First-principles data

| compound | space group | functional | remark | result | lab value |
|---|---|---|---|---|---|
| Mn1 O6 Sb1 Sr2 | I4/m, tetragonal | Boltzmann equation in r²SCAN | without scattering by spins | max-to-min anisotropy ratio of the phonon thermal conductivity at 300 K from r²SCAN BTE calculations 1.22; lattice thermal conductivity along the least conductive direction at 300 K (BTE, r2SCAN) 3.84 W/(m·K); κl,avg at T = 300 K (r²SCAN) 4.4 W/(m·K) | - |
| M-type GdTaO₄ | C2/c, monoclinic | Boltzmann equation in r²SCAN | without scattering by spins | max-to-min anisotropy ratio of the phonon thermal conductivity at 300 K from r²SCAN BTE calculations 1.46; lattice thermal conductivity along the least conductive direction at 300 K (BTE, r2SCAN) 4.34 W/(m·K); κl,avg at T = 300 K (r²SCAN) 5.48 W/(m·K) | - |
| InCr(BO3)2 | R-3 | Boltzmann equation in r²SCAN | without scattering by spins | max-to-min anisotropy ratio of the phonon thermal conductivity at 300 K from r²SCAN BTE calculations 1.20; lattice thermal conductivity along the least conductive direction at 300 K (BTE, r2SCAN) 18.49 W/(m·K); κl,avg at T = 300 K (r²SCAN) 21.0 W/(m·K) | - |
| chalcopyrite CuInTe₂ | - | Boltzmann equation in r²SCAN+rVV10 | - | max-to-min anisotropy ratio of the phonon thermal conductivity at 300 K from r²SCAN BTE calculations 1.02; lattice thermal conductivity along the least conductive direction at 300 K (BTE, r2SCAN) 8.02 W/(m·K); mean phonon Γ/ω (r2SCAN+vdW, 300 K) 1.4 %; average κL at 300 K (BTE, r2SCAN) 8.12 W/(m·K) | thermal conductivity = 5.5 W/(m K) (polycrystal, 300 K) |
| Cs1 Ga1 P1 | Immm, orthorhombic | Boltzmann equation in r²SCAN | without scattering by electrons | max-to-min anisotropy ratio of the phonon thermal conductivity at 300 K from r²SCAN BTE calculations 5.06; lattice thermal conductivity along the least conductive direction at 300 K (BTE, r2SCAN) 0.61 W/(m·K); κl,avg at T = 300 K (r²SCAN) 1.6 W/(m·K) | - |
| Cu6 S8 Se4 Sn3 Zn3 | Cm, monoclinic | Boltzmann equation in r²SCAN | - | max-to-min anisotropy ratio of the phonon thermal conductivity at 300 K from r²SCAN BTE calculations 1.29; lattice thermal conductivity along the least conductive direction at 300 K (BTE, r2SCAN) 5.96 W/(m·K); mean relative phonon linewidth at 300 K (r2SCAN) 2.3 %; average κL at 300 K (BTE, r2SCAN) 6.79 W/(m·K) | - |
| Nd2C2S | C2/c | Boltzmann equation in r²SCAN | without scattering by electrons; metallic, and in good metals electrons carry most of the heat; the lattice part leaves out scattering by electrons, so may be too high | max-to-min anisotropy ratio of the phonon thermal conductivity at 300 K from r²SCAN BTE calculations 1.37; lattice thermal conductivity along the least conductive direction at 300 K (BTE, r2SCAN) 4.05 W/(m·K); κl,avg at T = 300 K (r²SCAN) 4.86 W/(m·K) | - |
| CrTiVTe4 | Cm | Boltzmann equation in r²SCAN | without scattering by electrons or spins | max-to-min anisotropy ratio of the phonon thermal conductivity at 300 K from r²SCAN BTE calculations 1.27; lattice thermal conductivity along the least conductive direction at 300 K (BTE, r2SCAN) 1.70 W/(m·K); κl,avg at T = 300 K (r²SCAN) 2 W/(m·K) | - |
| ordered Ga₁.₇₅Al₀.₂₅O₃ | P1̄, triclinic | Boltzmann equation in r²SCAN | - | max-to-min anisotropy ratio of the phonon thermal conductivity at 300 K from r²SCAN BTE calculations 1.53; lowest directional κL at 300 K (r2SCAN) 10.6 W/(m·K); mean ratio of phonon line width to phonon frequency at 300 K (DFT-BTE, r2SCAN) 1.30 %; average κL at 300 K (BTE, r2SCAN) 13.25 W/(m·K) | - |
| Cs4 Fe1 Ga3 S8 | P1, triclinic | Boltzmann equation in r²SCAN | without scattering by spins | max-to-min anisotropy ratio of the phonon thermal conductivity at 300 K from r²SCAN BTE calculations 6.44; lattice thermal conductivity along the least conductive direction at 300 K (BTE, r2SCAN) 0.47 W/(m·K); κl,avg at T = 300 K (r²SCAN) 1.31 W/(m·K) | - |
| CdZn3Se4 | P-43m | Boltzmann equation in r²SCAN | - | max-to-min anisotropy ratio of the phonon thermal conductivity at 300 K from r²SCAN BTE calculations 1.00; lattice thermal conductivity along the least conductive direction at 300 K (BTE, r2SCAN) 8.30 W/(m·K); mean relative phonon linewidth at 300 K (r2SCAN) 1.3 %; average κL at 300 K (BTE, r2SCAN) 8.30 W/(m·K) | - |
| C1 Se1 Y2 | R3̄m, rhombohedral | Boltzmann equation in r²SCAN | without scattering by electrons | max-to-min anisotropy ratio of the phonon thermal conductivity at 300 K from r²SCAN BTE calculations 1.03; lattice thermal conductivity along the least conductive direction at 300 K (BTE, r2SCAN) 9.49 W/(m·K); average κL at 300 K (BTE, r2SCAN) 9.59 W/(m·K) | - |
| Bi6 Co1 O12 | P1̄, triclinic | Boltzmann equation in r²SCAN | without scattering by spins | max-to-min anisotropy ratio of the phonon thermal conductivity at 300 K from r²SCAN BTE calculations 1.39; lattice thermal conductivity along the least conductive direction at 300 K (BTE, r2SCAN) 0.82 W/(m·K); κl,avg at T = 300 K (r²SCAN) 0.96 W/(m·K) | - |
| ordered AlSb₀.₁₂₅As₀.₈₇₅ | F4̄3m, cubic | Boltzmann equation in r²SCAN | - | max-to-min anisotropy ratio of the phonon thermal conductivity at 300 K from r²SCAN BTE calculations 1.00; lattice thermal conductivity along the least conductive direction at 300 K (BTE, r2SCAN) 57.19 W/(m·K); mean ratio of phonon line width to phonon frequency at 300 K (DFT-BTE, r2SCAN) 0.30 %; average κL at 300 K (BTE, r2SCAN) 57.19 W/(m·K); direction-averaged κL (r2SCAN, 300 K, 20 nm grains) 6.27 W/(m·K) | - |
| Al5 O12 Sc3 | Ia3̄d, cubic | Boltzmann equation in r²SCAN | - | max-to-min anisotropy ratio of the phonon thermal conductivity at 300 K from r²SCAN BTE calculations 1.00; mean ratio of phonon line width to phonon frequency at 300 K (DFT-BTE, r2SCAN) 2.58 % | - |
| Cu2CdSnTe2Se2 | Fmm2 | Boltzmann equation in r²SCAN+rVV10 | without scattering by electrons | max-to-min anisotropy ratio of the phonon thermal conductivity at 300 K from r²SCAN BTE calculations 1.28; lattice thermal conductivity along the least conductive direction at 300 K (BTE, r2SCAN) 3.47 W/(m·K); average κL at 300 K (BTE, r2SCAN) 4.04 W/(m·K); direction-averaged lattice thermal conductivity κL for 20 nm grains at 300 K from dispersion-corrected r2SCAN 1.16 W/(m·K) | - |
| pyrochlore Gd₂Sn₂O₇ | - | Boltzmann equation in r²SCAN | without scattering by spins | max-to-min anisotropy ratio of the phonon thermal conductivity at 300 K from r²SCAN BTE calculations 1.00; lattice thermal conductivity along the least conductive direction at 300 K (BTE, r2SCAN) 4.06 W/(m·K); κl,avg at T = 300 K (r²SCAN) 4.06 W/(m·K) | - |
| Ba2 Cu2 La3 Nd1 O10 | Amm2, orthorhombic | Boltzmann equation in r²SCAN+rVV10 | without scattering by spins | max-to-min anisotropy ratio of the phonon thermal conductivity at 300 K from r²SCAN BTE calculations 1.15; lattice thermal conductivity along the least conductive direction at 300 K (BTE, r2SCAN) 3.27 W/(m·K); average κL at 300 K (BTE, r2SCAN) 3.48 W/(m·K) | - |
| Bi1 Ca2 O6 Sc1 | P2₁/c, monoclinic | Boltzmann equation in r²SCAN+rVV10 | - | max-to-min anisotropy ratio of the phonon thermal conductivity at 300 K from r²SCAN BTE calculations 1.16; lattice thermal conductivity along the least conductive direction at 300 K (BTE, r2SCAN) 4.23 W/(m·K); mean phonon Γ/ω (r2SCAN+vdW, 300 K) 2.4 %; average κL at 300 K (BTE, r2SCAN) 4.46 W/(m·K) | - |
| HgGaSbTe | R3m | Boltzmann equation in r²SCAN | without scattering by electrons | max-to-min anisotropy ratio of the phonon thermal conductivity at 300 K from r²SCAN BTE calculations 1.66; lattice thermal conductivity along the least conductive direction at 300 K (BTE, r2SCAN) 1.40 W/(m·K); average κL at 300 K (BTE, r2SCAN) 2.02 W/(m·K); direction-averaged κL (r2SCAN, 300 K, 20 nm grains) 1.01 W/(m·K) | - |
| Ge1 Sc4 Te4 | C2/m, monoclinic | Boltzmann equation in r²SCAN | without scattering by electrons | max-to-min anisotropy ratio of the phonon thermal conductivity at 300 K from r²SCAN BTE calculations 1.65; lattice thermal conductivity along the least conductive direction at 300 K (BTE, r2SCAN) 3.78 W/(m·K); κl,avg at T = 300 K (r²SCAN) 4.6 W/(m·K) | - |
| NiWO4 | P2/c | Boltzmann equation in r²SCAN | without scattering by spins | max-to-min anisotropy ratio of the phonon thermal conductivity at 300 K from r²SCAN BTE calculations 1.73; lattice thermal conductivity along the least conductive direction at 300 K (BTE, r2SCAN) 7.06 W/(m·K); κl,avg at T = 300 K (r²SCAN) 9.28 W/(m·K) | - |
| C1 Tb2 Te1 | P6₃/mmc, hexagonal | Boltzmann equation in r²SCAN | without scattering by electrons; metallic, and in good metals electrons carry most of the heat; the lattice part leaves out scattering by electrons, so may be too high | max-to-min anisotropy ratio of the phonon thermal conductivity at 300 K from r²SCAN BTE calculations 1.05; lowest directional κL at 300 K (r2SCAN) 5.40 W/(m·K); average κL at 300 K (BTE, r2SCAN) 5.60 W/(m·K) | - |
| CdAs2 | I4122 | Boltzmann equation in r²SCAN+rVV10 | - | max-to-min anisotropy ratio of the phonon thermal conductivity at 300 K from r²SCAN BTE calculations 2.03; lattice thermal conductivity along the least conductive direction at 300 K (BTE, r2SCAN) 2.72 W/(m·K); mean phonon Γ/ω (r2SCAN+vdW, 300 K) 1.8 %; average κL at 300 K (BTE, r2SCAN) 3.65 W/(m·K) | - |
| Cu1 Ga1 Mn4 S8 | F4̄3m, cubic | Boltzmann equation in r²SCAN | without scattering by electrons or spins; metallic, and in good metals electrons carry most of the heat; the lattice part leaves out scattering by electrons, so may be too high | max-to-min anisotropy ratio of the phonon thermal conductivity at 300 K from r²SCAN BTE calculations 1.00; lattice thermal conductivity along the least conductive direction at 300 K (BTE, r2SCAN) 6.01 W/(m·K); κl,avg at T = 300 K (r²SCAN) 6 W/(m·K) | - |
| Ga1 Mn1 S7 Sm3 | P6₃, hexagonal | Boltzmann equation in r²SCAN | without scattering by spins | max-to-min anisotropy ratio of the phonon thermal conductivity at 300 K from r²SCAN BTE calculations 1.58; lattice thermal conductivity along the least conductive direction at 300 K (BTE, r2SCAN) 1.51 W/(m·K); κl,avg at T = 300 K (r²SCAN) 1.81 W/(m·K) | - |
| Cl1 Gd2 Ni2 | P6̄m2, hexagonal | Boltzmann equation in r²SCAN+rVV10 | without scattering by electrons or spins; metallic, and in good metals electrons carry most of the heat; the lattice part leaves out scattering by electrons, so may be too high | max-to-min anisotropy ratio of the phonon thermal conductivity at 300 K from r²SCAN BTE calculations 2.70; lattice thermal conductivity along the least conductive direction at 300 K (BTE, r2SCAN) 0.70 W/(m·K); average κ_lat (r2SCAN+vdW, 300 K) 1.49 W/(m·K) | - |
| O4 Pt1 V1 | I4₁md, tetragonal | Boltzmann equation in r²SCAN | without scattering by spins | max-to-min anisotropy ratio of the phonon thermal conductivity at 300 K from r²SCAN BTE calculations 1.58; lattice thermal conductivity along the least conductive direction at 300 K (BTE, r2SCAN) 19.20 W/(m·K); κl,avg at T = 300 K (r²SCAN) 22.91 W/(m·K) | - |
| Mg2CdSe3 | Cc | Boltzmann equation in r²SCAN+rVV10 | - | max-to-min anisotropy ratio of the phonon thermal conductivity at 300 K from r²SCAN BTE calculations 1.16; lattice thermal conductivity along the least conductive direction at 300 K (BTE, r2SCAN) 4.95 W/(m·K); mean phonon Γ/ω (r2SCAN+vdW, 300 K) 1.0 %; average κL at 300 K (BTE, r2SCAN) 5.30 W/(m·K) | - |
| As2 Hg1 Sn1 | I4̄2d, tetragonal | Boltzmann equation in r²SCAN | without scattering by electrons | max-to-min anisotropy ratio of the phonon thermal conductivity at 300 K from r²SCAN BTE calculations 1.08; lattice thermal conductivity along the least conductive direction at 300 K (BTE, r2SCAN) 1.03 W/(m·K); average κL at 300 K (BTE, r2SCAN) 1.06 W/(m·K) | - |
| Be1 Se4 Zn3 | P4̄3m, cubic | Boltzmann equation in r²SCAN | - | max-to-min anisotropy ratio of the phonon thermal conductivity at 300 K from r²SCAN BTE calculations 1.00; lattice thermal conductivity along the least conductive direction at 300 K (BTE, r2SCAN) 15.97 W/(m·K); mean relative phonon linewidth at 300 K (r2SCAN) 0.7 %; average κL at 300 K (BTE, r2SCAN) 15.97 W/(m·K) | - |
| HgCdTeSe | R3m | Boltzmann equation in r²SCAN+rVV10 | without scattering by electrons | max-to-min anisotropy ratio of the phonon thermal conductivity at 300 K from r²SCAN BTE calculations 1.42; lattice thermal conductivity along the least conductive direction at 300 K (BTE, r2SCAN) 0.68 W/(m·K); average κL at 300 K (BTE, r2SCAN) 0.87 W/(m·K) | - |